Computed values

MgNiAl9 (P63/mmc) by DFT (r2SCAN) -> Ni 3d projected DOS at the Fermi level (states/eV per Ni atom) 0.25, Al 3p projected DOS at the Fermi level (states/eV per Al atom) 0.21
Nb2RuPd (P4/mmm) by DFT (r2SCAN) -> color coordinate L* 84, colour parameter a* 0.00, color parameter b* 2, C*ab 2
YMg2 (Pnma) by DFT (r2SCAN) -> shortest Mg–Mg distance 3.15 Å, minimum Y–Mg interatomic distance 3.15 Å
Y6AgSe5 (C2/m) by DFT (r2SCAN) -> optical dielectric constant (real part, 633 nm) -6.0, ε2 at 633 nm 8.7
Ti3V3Sn2 (R32) by DFT (r2SCAN) -> volume per atom 16.9 Å³ per atom
LiSrP (P63/mmc) by hybrid DFT (HSE06) -> theoretical minimum direct band gap 2.17 eV, theoretical Eg (with SOC) 2.07 eV
BaRhAs2 (Cmcm) by DFT (r2SCAN) -> 4p orbital population per As atom (occupied states) 3.8, occupied As 4p band center relative to the Fermi level -3.11 eV
Cs2Li2NbTe4 (C222) by r²SCAN+rVV10 -> niobium site moment 0.70 μB
Sr4MgZn (P4/mmm) by DFT (r2SCAN) -> shear modulus of elasticity 12.2 GPa, Young's modulus of elasticity 29.6 GPa, transverse contraction ratio 0.22, crystal density 3.02 g/cm³, bulk modulus 17.5 GPa, universal elastic anisotropy index 0.10
Pr3Ni2Ga2 (Pbcm) by DFT (r2SCAN) -> minimum Ni–Ga interatomic distance 2.52 Å, minimum Pr–Ni interatomic distance 2.83 Å, minimum Pr–Ga interatomic distance 3.01 Å
Sr8MgAu2 (C2/m) by DFT (r2SCAN) -> 5d orbital population per Au atom (occupied states) 9.9, occupied Au 5d band center relative to the Fermi level -4.68 eV
LaSc2Ir2 (I4/mmm) by DFT (r2SCAN) -> intensity reflection coefficient at 450 nm 52 %, intensity reflection coefficient at 550 nm 46 %, intensity reflection coefficient at 633 nm 47 %, intensity reflection coefficient at 650 nm 49 %
LaNbO4 (I41/amd) by DFT (r2SCAN) -> theoretical minimum direct band gap 4.79 eV [observed: LaNbO4 (C2/c): optical gap 4.35 eV (from a fit that allows for excitons, at an unstated temperature, by diffuse reflectance, on a powder)]
Cu4Al (I4/m) by DFT (r2SCAN) -> second-order elastic constant C11 205 GPa, second-order elastic constant C12 112 GPa, second-order elastic constant C13 144 GPa, second-order elastic constant C33 175 GPa, second-order elastic constant C44 101 GPa, second-order elastic constant C66 62.5 GPa
MgGa2H2F6 (P-3m1) by r²SCAN+rVV10 shifted to the HSE06 gap -> direct absorption edge (α = 1 μm⁻¹) 7.81 eV, theoretical absorption edge offset above Eg 0.18 eV, direct absorption edge (α = 10 μm⁻¹) 8.46 eV, direct contribution to the absorption coefficient at 589 nm 0.00 per μm, maximum theoretical PV efficiency for a 0.5-micrometer-thick absorber (direct absorption only) 0.0 %
BaIrIn3 (Pm-3m) by DFT (r2SCAN) -> shear modulus of elasticity 30.9 GPa, Young's modulus of elasticity 80.7 GPa, transverse contraction ratio 0.31, crystal density 7.98 g/cm³, bulk modulus 70.0 GPa, universal elastic anisotropy index 3.6
rock-salt CaTe (Fm-3m) by r²SCAN+rVV10 -> bulk modulus 42 GPa [observed: bulk modulus 42 GPa (NaCl type, mean cation polyhedral modulus, equals crystal's by symmetry)]
ScMgPdAl (F-43m) by DFT (r2SCAN) -> 400–700 nm absorption cross section per volume of a sphere in water in the small-particle limit 14 μm²/μm³, 700–1350 nm absorption cross section per volume of a sphere in water in the small-particle limit 2.6 μm²/μm³
La2NiIrGe4 (Amm2) by DFT (r2SCAN) -> width of the hyperbolic frequency range 0.00 eV, average interband contribution to Im(ε) in the 800–2500 nm range 27
Nb3Mn (Fm-3m) by DFT (r2SCAN) -> minimum Nb–Mn interatomic distance 2.79 Å, shortest Nb–Nb distance 2.79 Å
Zr3RhAu2Zn3 (P-62m) by DFT (r2SCAN) -> mean Bader basin volume V_Bader of Zr 14.4 Å3, mean Bader basin volume V_Bader of Rh 20.2 Å3, mean Bader basin volume V_Bader of Au 24.1 Å3, mean Bader basin volume V_Bader of Zn 15.3 Å3
cobalt gallate (P4122) by r²SCAN+U -> crystal density 6.07 g/cm³
C8H8N2 (P212121) by r²SCAN+rVV10 -> 2p orbital population per C atom (occupied states) 2.8, occupied C 2p band center relative to the valence band maximum -4.78 eV, 1s orbital population per H atom (occupied states) 0.7, occupied H 1s band center relative to the valence band maximum -5.79 eV, 2p orbital population per N atom (occupied states) 3.4, occupied N 2p band center relative to the valence band maximum -5.06 eV
Mn3Cr2V(PO4)6 (P1) by r²SCAN+U shifted to the HSE06 gap -> static refractive index n(0) 2.04, electronic part of the relative permittivity (εel) 4.14, refractive index at 589 nm 2.00, Δn (long-wavelength limit) 0.036, birefringence Δn at 589 nm 0.141, direct absorption edge (α = 1 μm⁻¹) 1.44 eV
Ba3Cu4Si4 (C2/m) by DFT (r2SCAN) -> shear modulus of elasticity 23.8 GPa, Young's modulus of elasticity 60.0 GPa, transverse contraction ratio 0.26, crystal density 5.27 g/cm³, bulk modulus 29.7 GPa, universal elastic anisotropy index 4.1
Sr4GaP4 (P42/nmc) by r²SCAN+rVV10 -> optical dielectric constant (real part, 633 nm) 7.3, ε2 at 633 nm 2.3
CaNiPtO4 (Imma) by hybrid DFT (HSE06) -> theoretical minimum direct band gap 2.69 eV, theoretical Eg (with SOC) 2.69 eV
K5WO6 (C2/m) by DFT (r2SCAN) -> ρλ along the worst axis 241 ×10⁻¹⁶ Ω m², current spin polarisation P -100 %
K3Bi2PuS6 (C2/m) by r²SCAN+rVV10 -> mean Bader basin volume V_Bader of K 20.9 Å3, mean Bader basin volume V_Bader of Bi 22.2 Å3, mean Bader basin volume V_Bader of Pu 20.9 Å3, mean Bader basin volume V_Bader of S 32.3 Å3
Sr4Zr3O10 (I4/mmm) by DFT (r2SCAN) -> effective mass of holes in the a–b plane 2.9 m_0, hole effective mass along [001] 1.8 m_0
Rb2Pb2Ti2O7 (P-3m1) by r²SCAN + SOC -> Eg (r2SCAN+SOC) 3.56 eV
CrWN2 (Amm2) by DFT (r2SCAN) -> avg. Bader charge (Cr) 1.22 e, avg. Bader charge (W) 1.87 e, avg. Bader charge (N) -1.54 e